Simulation summary

PET-OMat-S (machine-learned potential) predicts that B2 IrAl (at 3 GPa) has an atomic volume of 13.5 A^3/atom.
When TiN (Fm-3m) is measured, the volume is 9.49 Å³/atom (diffraction). optB88-vdW gives rock-salt TiN (space group Fm-3m) an atomic volume of 9.6 A^3/atom.
DFT-LDA gives PbZnSSe (space group P-6m2) an atomic volume of 27.1 A^3/atom.
GGA-PBE gives KNaH2Te2 (space group Pm) (+2.4% uniaxial strain along [010]) an atomic volume of 29.4 A^3/atom.
PBE+D3(BJ) gives TiZrS4 (space group P3m1) an atomic volume of 20.4 A^3/atom.
GGA-PBE gives Au$_2$In (space group P6$_3$/mmc) (at 2.5 GPa) an atomic volume of 19.3 A^3/atom.
MACE-MPA-0 (machine-learned potential) gives Mg2TiGeO6 (space group R3) an atomic volume of 10.4 A^3/atom.
In the lab, unstrained PdSe (P42/mbc) shows a volume of 19.50 Å³/atom (153 K, diffraction). GGA-PBEsol gives PdSe (space group P6$_3$/mmc) (-1% [0001] uniaxial strain) an atomic volume of 18.1 A^3/atom.
GGA-PBEsol gives Mn2CoNi (space group Pmmm) (at 8 GPa) an atomic volume of 10.2 A^3/atom.
GGA-PBE predicts that CuBiF$_4$ (space group R-3m) (at 5 GPa) has an atomic volume of 13.8 A^3/atom.
GGA-PBE gives TiSiC$_2$ (space group P3m1) (+1.2% isotropic strain within the (0001) plane) an atomic volume of 12.0 A^3/atom.
Stillinger-Weber (force field) predicts that Zn$_3$SeTe$_2$ (space group P3m1) has an atomic volume of 26.5 A^3/atom.
rev-vdW-DF2 gives InGaCl2Br2 (space group C2/m) (-2% biaxial strain in the (100) plane) an atomic volume of 26.5 A^3/atom.
AM05 predicts that PtPd2NiGe4 (space group Pm) (-1.5% biaxial strain in the (001) plane) has an atomic volume of 15.2 A^3/atom.
DFT-LDA predicts that Nb$_2$WZrSe$_8$ (space group Imm2) has an atomic volume of 21.5 A^3/atom.
GGA-PBEsol gives Sn$_5$Ge$_3$Si$_4$ (space group P3m1) (-4.5% [1-100] uniaxial strain) an atomic volume of 25.8 A^3/atom.
rigid-ion Morse (force field) predicts that ordered Sn$_{0.25}$Ge$_{0.5}$Si$_{0.25}$O$_2$ (space group Pmmm) (+1.5% isotropic strain within the (001) plane) has an atomic volume of 10.0 A^3/atom.
Measurements on PdPb2 (I4/mcm) find a volume of 22.95 Å³/atom (diffraction). GGA-PBEsol gives PdPb$_2$ (space group I4/mcm) an atomic volume of 22.9 A^3/atom.
GGA-PBE predicts that ordered Mg$_{0.4}$Zn$_{0.6}$Se (space group R3m) has an atomic volume of 24.9 A^3/atom.
rev-vdW-DF2 predicts that Ga2AsCl (space group Pmn21) has an atomic volume of 22.1 A^3/atom.
GGA-PBEsol gives Pb4SSe2Te (space group C2/m) (-1% uniaxial strain along [010]) an atomic volume of 28.8 A^3/atom.
SevenNet-l3i5 (machine-learned potential) predicts that CoPt$_2$Ni (space group Pmmm) (-4.5% isotropic strain within the (001) plane) has an atomic volume of 12.9 A^3/atom.
When BaSe (Fm-3m) at ambient pressure is measured, the volume is 35.94 Å³/atom (diffraction). GGA-PBEsol gives rock-salt BaSe (space group Fm-3m) (at 1 GPa) an atomic volume of 34.3 A^3/atom.
Experimentally, Al2O3 (R-3c) has a volume of 8.50 Å³/atom (diffraction). GGA-PBEsol gives Al$_2$O$_3$ (space group R-3) an atomic volume of 9.0 A^3/atom.
PET-OMat-S (machine-learned potential) gives BiSc$_2$InN$_4$ (space group P4/mmm) (-1% isotropic strain within the (001) plane) an atomic volume of 13.2 A^3/atom.
PBE+U predicts that Eu$_2$Cu$_2$Cd (space group P4/mbm) has an atomic volume of 25.5 A^3/atom.
SevenNet-l3i5 (machine-learned potential) predicts that ordered TaW$_{0.5}$Mo$_{1.5}$ (space group Amm2) has an atomic volume of 16.7 A^3/atom.
LAK gives ordered Sc$_{0.5}$In$_{0.5}$N (space group P4/mmm) an atomic volume of 12.4 A^3/atom.
GGA-PBEsol gives InAlGa3Sb5 (space group Pm) (+2% uniaxial strain along [001]) an atomic volume of 30.3 A^3/atom.
PET-MAD-S 1.6 (machine-learned potential) gives InAl$_2$Sb$_3$ (space group P3m1) an atomic volume of 31.2 A^3/atom.
PET-MAD-S 1.6 (machine-learned potential) predicts that CdHg3Zn2O6 (space group P3m1) (at 3 GPa) has an atomic volume of 14.7 A^3/atom.
Experiment gives AlN (P63mc) a volume of 10.43 Å³/atom (diffraction). r²SCAN predicts that wurtzite AlN (space group P63mc) has an atomic volume of 10.4 A^3/atom.